{"formula": "Ca2Fe2CP2", "sg": "C2/m, No. 12", "xc": "r2SCAN", "ρλ along the worst axis [×10⁻¹⁶ Ω m²]": 318}
{"formula": "RbMgGaF6", "sg": "Imma, No. 74", "xc": "r2SCAN", "hole effective mass along [100] [m_0]": 3.6, "mh* along c [m_0]": 16, "b-axis hole effective mass [m_0]": 25}
{"formula": "Ba3NiSn2O9", "sg": "P-3m1, No. 164", "xc": "r²SCAN+U", "ΔEf [eV per atom]": -2.21}
{"formula": "InGaCr2O6", "sg": "R3, No. 146", "xc": "r²SCAN+U shifted to the HSE06 gap", "photon energy hν at the 1 per micron onset of direct absorption [eV]": 4.37, "theoretical offset of the absorption onset above the band gap [eV]": 0.31, "photon energy hν at the 10 per micron onset of direct absorption [eV]": 4.68, "direct absorption coefficient at 589 nm [per μm]": 0.00, "ideal solar cell efficiency for a 0.5 μm thick absorber with direct absorption only [%]": 0.0}
{"formula": "BaSrCuO3", "sg": "C2/m, No. 12", "xc": "HSE06", "theoretical smallest direct gap [eV]": 3.24}
{"formula": "Pd2RhTe4", "sg": "C2/m", "xc": "r2SCAN", "ε′(633 nm)": -6.3, "imaginary part of the dielectric function at 633 nm": 16}
{"formula": "orthorhombic perovskite NaTaO3", "sg": "Pnma, No. 62", "xc": "HSE06", "theoretical smallest direct gap [eV]": 4.21, "theoretical E_gap with SO coupling [eV]": 4.11, "theoretical lowest direct bandgap including spin-orbit interaction [eV]": 4.11, "expt.": "band gap 4.1 eV (orthorhombic, direct), band gap 4.0 eV (orthorhombic perovskite)"}
{"formula": "AcCoSn2", "sg": "Cmcm", "xc": "r2SCAN", "ρλ along the worst axis [×10⁻¹⁶ Ω m²]": 115}
{"formula": "TiCu2Zn", "sg": "F-43m", "xc": "r2SCAN", "interband imaginary permittivity ε″ at 0.5 eV": 29, "interband imaginary permittivity ε″ at 0.75 eV": 28, "interband imaginary permittivity ε″ at 1 eV": 35, "interband imaginary permittivity ε″ at 1.25 eV": 28, "interband imaginary permittivity ε″ at 1.5 eV": 23, "interband imaginary permittivity ε″ at 2 eV": 14}
{"formula": "HfRhIrIn", "sg": "I-4m2, No. 119", "xc": "r2SCAN", "ΔEf [eV per atom]": -0.83}
{"formula": "NaTl2Rh3O8", "sg": "R3m, No. 160", "xc": "HSE06", "theoretical smallest direct gap [eV]": 0.89, "theoretical E_gap with SO coupling [eV]": 0.69, "theoretical lowest direct bandgap including spin-orbit interaction [eV]": 0.90}
{"formula": "TiMoGa6", "sg": "P4/mmm", "xc": "r2SCAN", "CIE 1976 lightness": 78, "redness (a*)": -1, "CIE 1976 b* coordinate": -1, "CIELAB chroma C*": 1}
{"formula": "Ba7Ga(BO3)6", "sg": "R-3, No. 148", "xc": "r2SCAN", "bulk modulus [GPa]": 69}
{"formula": "Ba(N3)Cl", "sg": "P21/m, No. 11", "xc": "r2SCAN", "electron DOS effective mass [m_0]": 1.1, "300 K effective density of conduction-band states NC [cm⁻³]": 3e+19, "energy separation to the next conduction band [eV]": 0.40, "effective hole mass [m_0]": 7.9, "hole DOS mass mdh [m_0]": 12, "valence-band effective DOS at 300 K [cm⁻³]": 1.1e+21}
{"formula": "VPd9Cu2", "sg": "P4/mmm, No. 123", "xc": "r2SCAN", "mean Bader effective charge QB of V [e]": 1.31, "mean Bader effective charge QB of Pd [e]": -0.21, "mean Bader effective charge QB of Cu [e]": 0.30}
{"formula": "La3NiGa3", "sg": "C2/m", "xc": "r2SCAN", "plasma frequency ωp [eV]": 2.16, "Fermi velocity vF (rms) [×10⁵ m/s]": 2.39, "interconnect figure of merit ρλ [×10⁻¹⁶ Ω m²]": 27.5, "ħω_p,min [eV]": 1.93, "largest principal plasma frequency [eV]": 2.28, "figure of merit ρλ along the optimal transport axis [×10⁻¹⁶ Ω m²]": 24.6}
{"formula": "Sr2CrO4", "sg": "Pna21", "xc": "r²SCAN+U", "depth of the opposite-spin VBM below the overall VBM [eV]": 1.93, "fully spin-polarised energy range at the bottom of the conduction band [eV]": 0.82}
{"formula": "Fe2(CO3)3", "sg": "R3, No. 146", "xc": "r²SCAN+U shifted to the HSE06 gap", "refractive index n (λ → ∞)": 1.81, "high-frequency relative permittivity": 3.28, "n at 589 nm": 1.88, "birefringence in the long-wavelength limit": 0.003, "birefringence value (Δn) at λ = 589 nm": 0.007, "Abbe number Vd": 14}
{"formula": "Y2CuGa2", "sg": "P4/mbm, No. 127", "xc": "r2SCAN", "ε′(633 nm)": -4.6, "imaginary part of the dielectric function at 633 nm": 15}
{"formula": "Rb2TmYS4", "sg": "P2/m, No. 10", "xc": "r²SCAN+rVV10", "electron DOS effective mass [m_0]": 1.2, "300 K effective density of conduction-band states NC [cm⁻³]": 3.1e+19, "energy separation to the next conduction band [eV]": 0.01, "effective hole mass [m_0]": 0.88, "hole DOS mass mdh [m_0]": 1.8, "valence-band effective DOS at 300 K [cm⁻³]": 5.9e+19}
{"formula": "K3Ac2NpSe6", "sg": "C2/m, No. 12", "xc": "r²SCAN+rVV10", "hole effective mass along [100] [m_0]": 4.2, "b-axis hole effective mass [m_0]": 41}
{"formula": "SrHgBe2F8", "sg": "C2/m", "xc": "r2SCAN", "per-atom electron population of the occupied Hg(5d) states": 9.9, "mean energy of the filled mercury 5d states measured from the valence band edge [eV]": -3.23, "per-atom electron population of the occupied F(2p) states": 5.7, "mean energy of the filled fluorine 2p states measured from the valence band edge [eV]": -2.18}
{"formula": "AgCrTiS4", "sg": "Cm", "xc": "r²SCAN shifted to the HSE06 gap", "theoretical offset of the absorption onset above the band gap [eV]": 0.15, "photon energy hν at the 10 per micron onset of direct absorption [eV]": 1.40, "direct absorption coefficient at 589 nm [per μm]": 28, "ideal solar cell efficiency for a 0.5 μm thick absorber with direct absorption only [%]": 28.6}
{"formula": "Hf3Zn3Al", "sg": "Imm2", "xc": "r2SCAN", "shortest Zn–Zn bond length [Å]": 2.48, "nearest-neighbour bond length d(Zn–Al) [Å]": 2.49, "nearest-neighbour bond length d(Hf–Zn) [Å]": 2.86}
{"formula": "RbIBrF", "sg": "R3m, No. 160", "xc": "r²SCAN+rVV10", "E(VB) − E(VB−1) [eV]": 0.00}
{"formula": "La4CoZn3", "sg": "P4/mmm, No. 123", "xc": "r2SCAN", "reflectance at 450 nm [%]": 60, "reflectance at 550 nm [%]": 59, "reflectance at 633 nm [%]": 55, "reflectance at 650 nm [%]": 56}
{"formula": "BaLaAuTe3", "sg": "Cmcm, No. 63", "xc": "r2SCAN", "electronic band gap at the r2SCAN level without SOC [eV]": 1.15}
{"formula": "Au3Zn [R1]", "xc": "r2SCAN", "interband imaginary permittivity ε″ at 0.5 eV": 140, "interband imaginary permittivity ε″ at 0.75 eV": 121, "interband imaginary permittivity ε″ at 1 eV": 75, "interband imaginary permittivity ε″ at 1.25 eV": 34, "interband imaginary permittivity ε″ at 1.5 eV": 17, "interband imaginary permittivity ε″ at 2 eV": 7.5}
{"formula": "CaYCuSe2S", "sg": "Cmcm, No. 63", "xc": "r²SCAN shifted to the HSE06 gap", "refractive index n (λ → ∞)": 2.59, "high-frequency relative permittivity": 6.71, "n at 589 nm": 2.80, "birefringence in the long-wavelength limit": 0.042, "birefringence value (Δn) at λ = 589 nm": 0.039, "photon energy hν at the 1 per micron onset of direct absorption [eV]": 2.60}
{"formula": "Cd2SnO4", "sg": "Pbam", "xc": "r2SCAN", "me* along b [m_0]": 0.18, "effective electron mass in the c direction [m_0]": 0.19, "me* along a [m_0]": 0.20, "expt.": "Cd2SnO4 (alloy, Fd-3m): electron mass 0.33 m_e (film, conductivity); Cd2SnO4 (phase not stated): electron mass 0.36 m_e (film, 7e+20 carriers per cm³, 298 K, degenerate n-type, sputtered, from real permittivity, optical Drude analysis)"}
{"formula": "C15H18O7", "sg": "P21, No. 4", "xc": "r²SCAN+rVV10", "me* along b [m_0]": 9.1}
{"formula": "Ba2CuTeS5", "sg": "Cmc21", "xc": "r²SCAN+rVV10 shifted to the HSE06 gap", "theoretical offset of the absorption onset above the band gap [eV]": 0.26, "photon energy hν at the 10 per micron onset of direct absorption [eV]": 1.39, "direct absorption coefficient at 589 nm [per μm]": 13, "ideal solar cell efficiency for a 0.5 μm thick absorber with direct absorption only [%]": 25.5}